Within PET-OMat-S (machine-learned potential), In4PAs3 (Amm2) is found to have an E_form of -0.2 eV per atom.

L21 MnNi2Si was studied in optB86b-vdW, where its E_form equals -0.3 eV per atom.

Au3In4Sn2 (P3m1) was studied in PET-OMat-S (machine-learned potential), where its V/N equals 25 A^3/atom.

Within rSCAN, a free-standing 2D crystal of Sn2SSe3 (remark: doubtful) is found to have an ionization potential of 6.5 eV.

2H-stannic sulfide (P-3m1) ((0001) biaxial strain, ε = -1.6%) was studied in BLYP+D3(BJ), where its V/N equals 22 A^3/atom.

Within DFT-PBEsol, VTaO4 (P-4m2) (under 3 GPa) is found to have a lattice parameter a of 3.417 angstrom, a c-axis length of 4.966 angstrom, a theoretical density of 8.472 g/cm3, a mean nearest-neighbour (NN) spacing of 1.986 angstrom and a mean distance between the vanadium site and the 4 closest atoms of 1.998 angstrom.

Within DFT-PBEsol, cubic Ba2BiTaO6 (Fm-3m) ((110) biaxial strain, ε = -0.5%) is found to have a V/N of 16 A^3/atom.

Within DFT-PBEsol, Sc2CaS4 (Fd-3m) (remark: doubtful) is found to have a harmonic average of the effective mass of holes over crystal directions of 0.901 m₀.

K5LiSe3 (P-62m) was studied in PBE+D3(BJ) (remark: doubtful: it includes the strain energy of another functional's geometry), where its E_form equals -1.0 eV per atom.

Within DFT-r2SCAN, a sheet of Ge (remark: doubtful) is found to have a work function Φ of 4.9 eV.

Within DFT (LDA), SnGe2SeTe2 (P3m1) (remark: doubtful: the gap is so narrow that the bands may be inverted) is found to have a conduction-band effective mass of 0.15 m₀.

Within HSEsol, YAl3N4 (Pm-3m) is found to have a theoretical minimum direct energy gap of 2.748 eV.

Within DFT-HSE06, Y6ScInN8 (R-3m) is found to have a theoretical Eg of 1.3 eV.

Within DFT-r2SCAN, SnGe4Si (P3m1) (remark: doubtful) is found to have a stiffness matrix element C44 of 42.75 GPa, a ν (Hill average) of 0.215, a calculated Vickers hardness (empirical relation) of 7.065 GPa, a polycrystalline longitudinal elastic wave velocity vl of 5.083 km/s, a polycrystalline transverse sound velocity of 3.061 km/s and a Debye temperature from elastic constants of 348.2 K.

In3Ga4P7 (R3m) ((0001) in-plane biaxial strain of -4.5%, no out-of-plane cell relaxation) was studied in PET-OMat-S (machine-learned potential), where its strain energy equals 52.74 meV atom⁻¹ and its mean in-plane stress σ∥ (positive = tensile) equals -8.872 GPa.

Within rVV10, HgAlO2 (R-3m) (under 4 GPa) is found to have a N(E) within ~0.2 eV of EF of 0.347 states/eV per atom and an average Fermi velocity of 3.766 10⁵ m/s.

YScSi2O7 (C2) ((001) biaxial strain, ε = -0.75%) was studied in DFT-PBE, where its conduction-band effective mass equals 2.07 m₀.

Within PBEsol+D3(BJ), Mg2SSe (P3m1) is found to have an E_form of -1.3 eV per atom.

In experiments on Co2FeGe (Fm-3m), the saturation moment per atom is 1.435 μB (full-Heusler). Heusler Co2FeGe was studied in WC, where its net magnetic moment μ equals 1.4 μB per atom.

CdZnSe2 (R3m) (+1% biaxial strain in the (0001) plane) was studied in DFT (LDA), where its strain perpendicular to the (0001) plane equals -0.788 %.

Within rev-vdW-DF2, Zr2SeTe3 (P3m1) ((0001) in-plane biaxial strain of +1%, no out-of-plane cell relaxation) is found to have a mean nearest-neighbour (NN) spacing of 2.860 angstrom, a minimum first-shell coordination distance d_min of Zr of 2.721 angstrom and a longest center-to-vertex distance in the Zr coordination polyhedron of 2.964 angstrom.

Within PW91, Ru6Ir (P-3m1) (at 3 GPa) is found to have a theoretical Eg of 0.0 eV.

face-centered cubic hafnium metal was studied in DFT-PBE, where its N(E) within ~0.2 eV of EF equals 1.486 states/eV per atom and its average Fermi velocity equals 4.483 10⁵ m/s.

GeSi3 (P3m1) was studied in DFT (LDA), where its V/N equals 20 A^3/atom.

Within DFT-PBE, CoNiSe2 (P-3m1) ((0001) biaxial strain, ε = +1%) is found to have a V/N of 15 A^3/atom.

Within DFT-PBE, CuGaBTe4 (I-4) is found to have an E_form of 0.0 eV per atom.

Within DFT-PBE, Fe2CoPd (Imm2) (in the unit cell of Fe2CoNi) is found to have a net magnetic moment μ of 1.7 μB per atom.

Ruddlesden–Popper Ba3Sn2O7 was studied in DFT-PBE, where its conduction-band effective mass equals 0.34 m₀.

As measured, unstrained SiC (zincblende, F-43m) has an electron mass of 0.31 m_e. 3C-carborundum (F-43m) ((001) biaxial strain, ε = +1.5%) was studied in DFT-PBE, where its conduction-band effective mass equals 0.30 m₀.

Within PW91, RbLaCuO3 (Imm2) is found to have a V/N of 16 A^3/atom.

Within DFT-PBEsol, Sc2InAlN4 (R-3m) ((0001) biaxial strain, ε = -1.2%) (remark: doubtful) is found to have a harmonic average of the effective mass of holes over crystal directions of 0.616 m₀.

Within DFT-PBE, hexagonal lanthanum(III) oxide (uniaxially strained by +2% along [0001], zero transverse strain) is found to have a strain energy of 2.337 meV atom⁻¹ and a tension-positive uniaxial stress of 2.516 GPa.